Calculated properties

Crystal, Space group, System, Functional, Result, measured
rhombohedral CNbSiV, "R3m, No. 160", -, PBEsol, ΔHf -0.47 eV/atom, -
WMoSi4, Cmmm, -3% biaxial strain in the (100) plane, PET-OMAD-S (machine-learned potential), minimum optical phonon frequency ω_min at the Γ point (imaginary modes negative) 191.0 cm-1, -
CaLa2TiO6, P21/c, -, PBEsol, distance from lanthanum to the closest atom in its first coordination shell 2.358 Å; longest La–X distance (X = first-shell neighbor) 2.945 Å, -
trigonal IrRu6, "P-3m1, No. 164", 3 GPa, PBE, theoretical band gap 0.00 eV, -
rock salt cobalt monohydride, -, -, PBEsol, density of states within about 0.2 eV of the Fermi energy 0.602 states/eV per atom; Fermi velocity averaged over the Fermi surface 3.666 10⁵ m/s; spin polarization ratio near the Fermi energy -56.46 %; max. atomic spin moment ms 1.193 μB, "ordered moment 1.3 μB (powder, for Co)"
B1 strontium sulfide, -, 3 GPa, TPSS, hole effective mass mh* harmonically averaged over directions 0.521 m₀, -
alpha-LiAlO2, R-3m, -, revPBE, theoretical band gap 6.19 eV, -
trigonal AsB2N, "P-3m1, No. 164", in the B2NP lattice, r²SCAN, density of states within about 0.2 eV of the Fermi energy 0.241 states/eV per atom; Fermi velocity averaged over the Fermi surface 11.18 10⁵ m/s, -
monoclinic Ge4Si4Ti3Zr, "C2, No. 5", -, r²SCAN, ΔHf -0.44 eV/atom, -
monoclinic Co2Fe, "C2/m, No. 12", "ε_biax = +3% in the (001) plane, all other strains zero", PBEsol, magnetic moment per atom 1.96 μB per atom, -
orthorhombic Hf3N2Nb, "Amm2, No. 38", -, MACE-MPA-0 (machine-learned potential), minimum optical phonon frequency ω_min at the Γ point (imaginary modes negative) 22.07 cm-1, -
HfNb3C2N2, P-6m2, -, PBE, ΔHf -0.96 eV/atom, -
cubic NbZn3, "Pm-3m, No. 221", in the MnZn3 lattice, MACE-MPA-0 (machine-learned potential), GH 103.8 GPa; polycrystalline Young's modulus (Hill) 269.9 GPa; C11 307.4 GPa; C12 183.1 GPa; C44 146.3 GPa; polycrystalline Poisson's ratio ν (Hill average) 0.300, -
Ba2ZrPbO6, P4/mmm, -1.2% biaxial strain in the (001) plane, PBEsol, (001) out-of-plane strain 0.692 %, -
orthorhombic Al8As7Sb, "Pmm2, No. 25", -, PBEsol, aggregate shear-wave velocity VS 3.158 km/s; ΘD (elastic) 364.4 K, -
orthorhombic Al3Pt5, "Pbam, No. 55", +1.2% (001) biaxial strain, MEAM (force field), atomic volume 14.5 Å3/atom, -